The (110) surface of InSnI3 [C2/m, monoclinic] (12.9 Å thin film) was studied in DFT-r2SCAN, where its calculated band gap equals 2.01 eV.
Within DFT-PBEsol, a neutral carbon vacancy defect (next to 3 Mo and 3 W) in ordered W0.75Mo0.25C [P-6m2, hexagonal] (supercell size: 32 atoms, reference: pure elements) is found to have a formation energy of 2.72 eV.
Within PET-OMAD-S (machine-learned potential), Sn6Ge2TeSe7 [I4/mmm, tetragonal] is found to have a volume of 25.7 Å³ per atom.
CoNiAu2Sn8 [I4/mmm, tetragonal] was studied in DFT-r2SCAN, where its bulk modulus equals 86 GPa.
Within MS0, a neutral cesium vacancy defect in Cs2LuAgCl6 [Fm-3m, cubic] (40-site supercell) is found to have a net spin moment of the cell of 0.999 μB and a largest spin moment on one atom of 0.125 μB.
Ca6Ag5PdAl9 [P1] (far pair) was studied in DFT-r2SCAN, where its density of states within about 0.4 eV of the Fermi level equals 0.426 states/eV per atom and its interaction energy of the pair (negative for attraction) equals -0.075 eV.
Within TASK, Nb substituting for Bi in SrBi2O6 [P-31m] (25% Nb) is found to have an onset of strong absorption (10 per μm) of 3.109 eV, a reflectance at 589 nm of 13.24 %, a refractive index at 589 nm of 2.144, an extinction coefficient at 589 nm of 0.000, a refractive index at 193 nm of 1.959 and an extinction coefficient at 193 nm of 0.633.
A neutral Sb-on-In antisite in Ni6In2BiSb [P-6m2] (30-atom cell, from the pure elements) was studied in MS0 (remark: doubtful: it includes the strain energy of another functional's geometry), where its formation energy equals -0.42 eV.
Within PBEsol+DMFT, Ti6Sn2O [P-3m1, trigonal] is found to have a largest lasting moment of a d shell in the paramagnet of 0.284 μB, a largest instantaneous moment of a d shell of 1.668 μB and a mass enhancement of the quasiparticles of 1.348.
ordered Mg0.5Zn0.5O [I41/amd, tetragonal] was studied in DFT-PBEsol, where its calculated smallest direct gap equals 3.085 eV. In experiments on Mg0.5Zn0.5O (alloy, P63mc), the band gap is 4.5 eV (film).
Within DFT-HSE06, C substituting for B in Rb2B2Se7 [P-1] (1 in 8) is found to have a calculated widest gap near the Fermi level of 1.172 eV, a calculated gap between filled and empty levels of 1.172 eV and a largest spin moment on one atom of 0.230 μB.
Within DFT (LDA), Ir2Cu2S3O3 [Cm, monoclinic] (remark: doubtful: it includes the strain energy of another functional's geometry) is found to have an energy of mixing from IrCuO3 and IrCuS3 in the C2/m structure of 115.4 meV/atom.
Na3TeF [Pm-3m, cubic] was studied in DFT (LDA), where its calculated band gap equals 2.31 eV.
The (010) surface of FeTa2O6 [C2/m] (7.5 Å film) was studied in DFT-r2SCAN, where its magnetic moment equals 0.44 μB per atom.
Cu2SnS2Se [Cmc21, orthorhombic] was studied in DFT-HSE06, where its electron effective mass equals 0.10 electron masses.
Within rVV10, Ge8S3Se3Te2 [Cm, monoclinic] is found to have a volume of 25.6 Å³ per atom.
Cs3KSc4Te8 [Imm2, orthorhombic] was studied in DFT-PBEsol, where its hole mass (harmonic mean over directions) equals 0.323 m_e and its energy of mixing from CsScTe2 and KScTe2 in the P63/mmc structure equals 4.482 meV/atom.
Within HSE06+D3, a neutral oxygen vacancy defect (site 4 of 6) in Mg3CdSn2O6 [Pm, monoclinic] (24-site supercell) is found to have a mean outward shift of the defect site's first shell of neighbours of 0.035 Å and a largest shift of a host atom of 0.158 Å.
Cu2MnSiSe4 [Pmn21] was studied in PBEsol+DMFT, where its largest lasting moment of a d shell in the paramagnet equals 4.806 μB and its largest instantaneous moment of a d shell equals 4.827 μB.
A phosphorus substitutional on oxygen in Sr2CoO2Br2 [I4/mmm, tetragonal] (site fraction 1/10) was studied in rVV10 (remark: doubtful: two programs disagree under rVV10), where its substitution energy equals 4.79 eV.
The (110) surface of Mg3PtPd [Cmcm, orthorhombic] (8.8 Å thin film) was studied in rev-vdW-DF2, where its density of states within about 0.2 eV of the Fermi level equals 0.334 states/eV per atom.
Within HSE12s, a neutral Fe-on-Pt antisite (next to 10 Fe and 2 Mn) in MnFe8Pt3 [Cmmm] (24-atom cell) (remark: not the ground state; doubtful: the run may have ended in a false, metastable or unconverged electronic or spin state) is found to have a density of states within about 0.4 eV of the Fermi level of 0.272 states/eV per atom, a spin polarisation near the Fermi level of -34.06 %, a net spin moment of the cell of 63.91 μB and a largest spin moment on one atom of 4.085 μB.
Within DFT-PBEsol, ordered PbS0.5Te0.5 [R3m, rhombohedral] is found to have a volume of 30.3 Å³ per atom.
A neutral oxygen vacancy defect in GdPd2O4 [I41/a, tetragonal] (28-site supercell) was studied in DFT-PBEsol, where its largest shift of a host atom equals 0.170 Å.